Simulation summary

HfCr2N3 (space group No. 139) by DFT (r2SCAN) → mean density of states in a window of roughly ±0.2 eV centred on EF 0.215 states/eV per atom, spin polarisation near the Fermi level 10.08 %, maximum local spin moment 2.816 μB
Cr2SO9 (space group Cmmm) by DFT-PBE → mean density of states in a window of roughly ±0.4 eV centred on EF 0.478 states/eV per atom, spin polarisation near the Fermi level -25.38 %, maximum local spin moment 0.318 μB
NaLaHf2O6 (space group No. 123) by DFT-PBEsol → computed lowest direct band-gap energy E_dir 3.778 eV
In2ClI (space group No. 38) by vdW-DF-cx → hole effective mass mh* harmonically averaged over directions 0.333 m₀
Li2FeGe2O6 (space group No. 43) by PBE+U → cell volume per atom 13 Å³/atom
YSc2In3N6 (space group No. 156), under biaxial strain of +2% in the (0001) plane, other dimensions fixed by DFT-PBEsol → average nearest-neighbor distance ⟨dNN⟩ 2.335 Å, shortest Sc–neighbor distance in the first coordination shell 2.288 Å, maximum distance from Sc to its first-shell neighbors 2.323 Å
MoSSe (space group No. 164) by PBE+D3(BJ) → Voigt–Reuss–Hill shear modulus 33.74 GPa, Young's modulus (Voigt–Reuss–Hill average) 84.41 GPa, C11 204.5 GPa, C12 51.65 GPa, C13 18.61 GPa
Mg3Ru2 (space group No. 213) by DFT-PBE → cell volume per atom 17 Å³/atom; vs measured: volume 16.63 Å³/atom (diffraction)
CsSrBr3 (space group P1) by DFT (r2SCAN) → computed bandgap energy 4.7 eV
Si (space group No. 12), ε_biax = -0.8% in the (001) plane by modified Tersoff (force field) → total energy per atom referenced to zero strain 1.350 meV/atom, mean in-plane stress σ∥ (positive = tensile) -1.302 GPa
LuNaSSe (space group No. 109) by r²SCAN+D3(BJ)-ATM → cell volume per atom 22 Å³/atom
ZnSiN2 (space group No. 187) by DFT-PBE → C44 110.9 GPa, VRH Poisson's ratio 0.354, isotropic aggregate VP 7.299 km/s, transverse elastic wave velocity in the polycrystal 3.470 km/s, elastic Debye temperature θD 532.1 K